How well do first-principles methods describe BaCuSeF (P4/nmm)?

### Band gap
| source | value | notes |
|---|---|---|
| measured | 3.0 eV | 298 K, bulk sample, undoped |
| RPBE | 1.38 eV | calculated |
| mBJ, on the r²SCAN structure | 2.11 eV | calculated |
| DD-r²SCANH with spin-orbit coupling | 2.94 eV | calculated |
| optB86b-vdW | 1.45 eV | calculated |
| GW (G0W0 from HSE06) | 2.85 eV | calculated |
| LAK, on the r²SCAN structure | 1.85 eV | calculated |
| DFT (r2SCAN) | 1.73 eV | calculated |
| DFT-PBE | 1.42 eV | calculated |
| r²SCAN+D3(BJ) | 1.73 eV | calculated |
| PBE0 | 3.24 eV | calculated |
| HISS, on the r²SCAN structure | 2.95 eV | calculated |
| PBE+D3 | 1.43 eV | calculated |
| DFT-PBEsol | 1.33 eV | calculated |
| BLYP | 1.22 eV | calculated |

### Lattice constant a
| source | value | notes |
|---|---|---|
| measured | 4.239 Å | - |
| revPBE | 4.301 Å | calculated |
| PBE0 | 4.236 Å | calculated |
| r²SCAN+D4 | 4.205 Å | calculated |
| hybrid DFT (HSE06) | 4.24 Å | calculated |
| r²SCAN-L | 4.232 Å | calculated |
| B3LYP | 4.31 Å | calculated |
| optB86b-vdW | 4.22 Å | calculated |
| DFT-PBE | 4.252 Å | calculated |
| HSE06+D3 | 4.17 Å | calculated |
| DFT (r2SCAN) | 4.221 Å | calculated |
| DFT-PBEsol | 4.168 Å | calculated |
| DFT (LDA) | 4.114 Å | calculated |
| SCAN | 4.21 Å | calculated |
| r²SCANh | 4.223 Å | calculated |

### Lattice constant c
| source | value | notes |
|---|---|---|
| measured | 9.122 Å | - |
| r²SCAN+D4 | 9.14 Å | calculated |
| DFT-PBEsol | 9.04 Å | calculated |
| PBE0 | 9.196 Å | calculated |
| optB86b-vdW | 9.058 Å | calculated |
| DFT-PBE | 9.223 Å | calculated |
| DFT (r2SCAN) | 9.17 Å | calculated |
| hybrid DFT (HSE06) | 9.202 Å | calculated |
| MS2 | 9.123 Å | calculated |
| r²SCANh | 9.165 Å | calculated |
| optB88-vdW | 9.109 Å | calculated |
| DFT (LDA) | 8.929 Å | calculated |
| revPBE | 9.338 Å | calculated |
| BEEF-vdW | 9.268 Å | calculated |
| HSE06+D3 | 8.987 Å | calculated |